DFT results

Crystal  Space group  System  Method  Remark  Result  measured
B82 Ni₂In  -  -  PBEsol  -  atomic volume 13.7 Å3/atom  volume 13.56 Å³/atom (diffraction)
ordered Hf₀.₂₅Ti₀.₇₅N  P6̄m2  -  PBEsol  -  crystal density 7.974 g cm⁻³; mean NN distance 2.135 Å; cell length a 2.972 Å; c 10.30 Å; average Ti-site bond length (6 nearest neighbors) 2.128 Å  -
rock-salt InP  Fm3̄m  -  LDA  -  c44 29.28 GPa  -
BeZnSeTe  P3m1  +1.5% (0001) biaxial strain, out-of-plane dimension fixed  PET-OMat-S (machine-learned potential)  -  E(ε) − E(0) 4.260 meV per atom; mean in-plane normal stress in the tension-positive convention 1.893 GPa  -
LiCuTi₄S₈  F4̄3m  +2% strain along the [111] axis, no transverse cell relaxation  WC  -  calculated E_gap 0.00 eV  -
WS2  -  sheet, -0.8% biaxial strain in its plane  HSE06@PBE  -  calculated E_gap 2.45 eV  -
Sc2AlBiO6  R3  R3 order with 25% unlike pairs  HSE03  doubtful: it includes the strain energy of another functional's geometry  energy relative to the R3 ordering with 100% unlike pairs -34.07 meV per atom  -
Zr4CdAlC2  P-6m2  -0.75% biaxial strain in the (0001) plane  PBE  -  atomic volume 17.7 Å3/atom  -
Rb4Pd3Ni3S8  C2  +2% biaxial strain in the (001) plane  r2SCAN  -  cell length a 5.995 Å; lattice parameter b 27.81 Å; c 5.997 Å; crystal density 4.145 g cm⁻³; mean NN distance 2.520 Å; shortest Pd–neighbor distance in the first coordination shell 2.345 Å  -
NbMoSe₄  -  2D slab, +0.8% in-plane biaxial strain  r2SCAN  -  DOS near EF (about ±0.2 eV) 0.554 states/eV per atom  -
α-PbO2-type SnO2  Pbcn  -2% biaxial strain in the (010) plane  PBEsol  -  E(ε) − E(0) 9.527 meV per atom; mean in-plane normal stress in the tension-positive convention -6.108 GPa  -
BAlAsSb  R3m  -  PBE  -  direction-averaged hole mass mh (harmonic mean) 0.205 m_0; Hill shear modulus 53.82 GPa; E_Hill 130.3 GPa; c11 153.5 GPa; c12 35.03 GPa  -
ordered Al₀.₅In₁.₅SbBi  Fmm2  -2% [010] uniaxial strain  PBE  -  atomic volume 29.6 Å3/atom  -
NiSi  Pmmn  -  PBE  without LO-TO splitting  maximum zone-center phonon frequency (no LO-TO splitting) 399 1/cm  NiSi (Pnma): highest zone-centre phonon 398 cm⁻¹ (film, Raman scattering at room temperature)
CaAl₂ZrO₆  P4/mmm  -  rigid-ion Morse (force field)  -  c44 134.6 GPa  -
Li₃Cu₅O₄  C2  in the unit cell of In₃Cu₅O₄  PBEsol+U+D3(BJ)  doubtful: a control may not isolate what it is meant to, or may not be quite as described  direction-averaged hole mass mh (harmonic mean) 2.293 m_0  -